Computed values

When C3H12AlN (R3m, no. 160) is calculated with HSE06+D3 (remark: doubtful: two programs disagree under rVV10), the lattice constant a is 9.165 Å and the lattice constant c is 6.562 Å.
We ran GGA-PBEsol on Al2Co8MoNb (P3m1, no. 156) and found that its bulk modulus is 238 GPa.
When YNiGe2 (Cmcm) is calculated with AM05, the density of states within about 0.2 eV of the Fermi level is 0.426 states/eV per atom.
In the lab, C7H13Cl2N (P212121) at ambient pressure shows a volume of 9.96 Å³/atom (293 K, diffraction). We ran rVV10 on C7H13Cl2N (P2_12_12_1, no. 19) (at 0.5 GPa) (remark: doubtful: the cell isn't fully relaxed) and found that its volume is 8.9 Å³/atom.
When RuZr4Si4 (C2/m, no. 12) is calculated with r2SCAN meta-GGA, the formation energy is -0.98 eV/atom.
We ran LAK on Sn5AuCo4 (P4/mmm, no. 123) (in the Co4AuGa5 lattice) and found that its density of states within about 0.2 eV of the Fermi level is 0.345 states/eV per atom, its spin polarisation near the Fermi level is -32.86 % and its largest spin moment on one atom is 0.894 μB.
When Rb2PbF2I4 (I4/mmm) (on the lattice of Cs2PbF2I4) is calculated with HSE06 hybrid DFT, the calculated band gap is 1.30 eV.
We ran HSE06 hybrid DFT on Sr2CdGeN (P21/m) (-3% biaxial strain in the (001) plane, other dimensions held) and found that its calculated band gap is 0.00 eV.
When BiNS2Cl6 (Immm) is calculated with r2SCAN+D4 (remark: doubtful: it includes the strain energy of another functional's geometry), the formation energy is -0.41 eV/atom.
When half-Heusler NbIrGe (F-43m) is calculated with GGA-PBEsol, the electron effective mass is 0.22 m_e.
When GaNaTe2 (R-3m, no. 166) (in the NaScTe2 lattice) is calculated with DFT-LDA, the reflectance at 589 nm is 40.05 %, the refractive index at 589 nm is 3.759, the extinction coefficient at 589 nm is 1.559, the refractive index at 193 nm is 0.962 and the extinction coefficient at 193 nm is 1.950.
We ran GGA-PBEsol on Pb2Fe5Ge (I4/mmm, no. 139) and found that its magnetic moment is 1.24 μB/atom.
When MnIrCoPb (F-43m) is calculated with optB88-vdW, the volume is 15.6 Å³/atom.
We ran r2SCAN meta-GGA on GaW (I4_1/amd, no. 141) and found that its calculated band gap is 0.00 eV.
When CdNiLa2O6 (R-3, no. 148) is calculated with CHGNet 0.3.0 (machine-learned potential), the elastic constant C44 is 22.30 GPa, the Poisson's ratio (Hill average) is 0.388, the longitudinal speed of sound in a polycrystal is 5.000 km/s, the transverse speed of sound in a polycrystal is 2.143 km/s and the elastic Debye temperature is 307.2 K.
We ran PBEsol+DMFT on BiVO3 (Pm-3m, no. 221) (remark: not the ground state) and found that its largest lasting moment of a d shell in the paramagnet is 1.757 μB, its largest instantaneous moment of a d shell is 2.089 μB and its mass enhancement of the quasiparticles is 6.228.
We ran r2SCAN+rVV10 on Zn2PdY3 (P4/mmm, no. 123) and found that its density of states within about 0.2 eV of the Fermi level is 0.627 states/eV per atom.
We ran PET-OMat-S (machine-learned potential) on Co13Cr3 (Amm2, no. 38) and found that its formation energy is 0.08 eV/atom.
When In4Si3GeO14 (R-3m, no. 166) is calculated with MACE-MPA-0 (machine-learned potential), the bulk modulus is 210 GPa.
We ran MACE-MPA-0 (machine-learned potential) on Mo2RhNi (P4/mmm) and found that its elastic constant C44 is 150.4 GPa, its Poisson's ratio (Hill average) is 0.309, its longitudinal speed of sound in a polycrystal is 6.333 km/s, its transverse speed of sound in a polycrystal is 3.330 km/s and its elastic Debye temperature is 459.6 K.
We ran MACE-MPA-0 (machine-learned potential) on In4CuO7 (C2/m) and found that its formation energy is -1.40 eV/atom.
When CAsF5N2OS2 (P2_1/c, no. 14) is calculated with HSE06+D3, the calculated band gap is 4.08 eV.
When Ga4Zr3 (Immm, no. 71) is calculated with PET-OMat-S (machine-learned potential), the lowest optical phonon at the zone centre (negative if imaginary) is 70.56 cm⁻¹.
We ran r2SCAN+rVV10 on MoVTe4 (P-3m1) and found that its lattice constant a is 3.577 Å, its lattice constant c is 28.19 Å, its density is 6.989 g/cm³, its mean distance to the nearest neighbour is 2.717 Å, its shortest distance from Mo to its first shell of neighbours is 2.730 Å and its longest distance from Mo to its first shell of neighbours is 2.730 Å.